Task: estimate the PBEsol result for Y2Ag2SeSTe2 (Cm).
Answer: cell volume per atom 25 Å³ per atom

Task: estimate the r²SCAN result for LaPt4Al3 (C2/m).
Answer: cell volume per atom 18 Å³ per atom

Q: What does r²SCAN give for rhombohedral antimony (R-3m)?
A: The cell volume per atom is 32 Å³ per atom.
Experiment gives it a volume of 30.21 Å³/atom (299 K, diffraction).

Q: What does PBEsol give for Cu4In4Se7S (Imm2)?
A: The cell volume per atom is 24 Å³ per atom.

Task: estimate the r²SCAN+D3(BJ) result for ScAl5N6 (P31m).
Answer: cell volume per atom 11 Å³ per atom

Q: What does r²SCAN+D3(BJ) give for Sr2Cu3O5 (Cmmm)?
A: The cell volume per atom is 13 Å³ per atom.

Q: What does SevenNet-0 (machine-learned potential) give for Ca2Cu2Ga (C2/c)?
A: The cell volume per atom is 21 Å³ per atom.

Task: estimate the r²SCAN result for SrMg2O3 (Immm).
Answer: cell volume per atom 12 Å³ per atom

Q: What does PBEsol give for BaPbRu2O6 (P3m1)?
A: The cell volume per atom is 14 Å³ per atom.

Task: estimate the r²SCAN+rVV10 result for scandium niobate (C2/m).
Answer: cell volume per atom 14 Å³ per atom

Task: estimate the HSE06 result for Ga4As2PBi (P-42m).
Answer: cell volume per atom 24 Å³ per atom

Q: What does SevenNet-l3i5+D3(BJ) (machine-learned potential) give for cotunnite-type calcium fluoride?
A: The cell volume per atom is 13 Å³ per atom.
Measurements on CaF2 (Fm-3m) find a volume of 13.58 Å³/atom (diffraction).

Q: What does PET-OMAD-S (machine-learned potential) give for Nb6WRh (I4/mmm)?
A: The cell volume per atom is 17 Å³ per atom.

Task: estimate the r²SCAN result for IrAsTe (P213).
Answer: cell volume per atom 20 Å³ per atom

Q: What does r²SCAN give for Sn2Ge2Si3C (Pm)?
A: The cell volume per atom is 22 Å³ per atom.

Q: What does PBEsol give for Na2CdSiS4 (I-42m)?
A: The cell volume per atom is 20 Å³ per atom.

Task: estimate the r²SCAN+rVV10 result for tin sesquisulfide (C2/m).
Answer: cell volume per atom 23 Å³ per atom
Experimentally, Sn2S3 (Pnma) has a volume of 23.28 Å³/atom (diffraction).

Q: What does r²SCAN give for Pd3Zn2Al2 (R-3m)?
A: The cell volume per atom is 15 Å³ per atom.

Task: estimate the Stillinger-Weber (force field) result for zinc-blende ZnTe.
Answer: cell volume per atom 28 Å³ per atom
As measured, it has a volume of 28.08 Å³/atom (diffraction).

Task: estimate the r²SCAN result for MnCo (P-3m1).
Answer: cell volume per atom 10 Å³ per atom

Q: What does r²SCAN give for Fe2GeO5 (Cmcm)?
A: The cell volume per atom is 11 Å³ per atom.

Task: estimate the r²SCAN+SOC result for Pb2SSe (P4/nmm).
Answer: cell volume per atom 28 Å³ per atom

Q: What does r²SCAN+D3(BJ)-ATM give for Ca4S3 (R-3m)?
A: The cell volume per atom is 26 Å³ per atom.

Task: estimate the MACE-MPA-0 (machine-learned potential) result for CaZnIn (P-62m).
Answer: cell volume per atom 24 Å³ per atom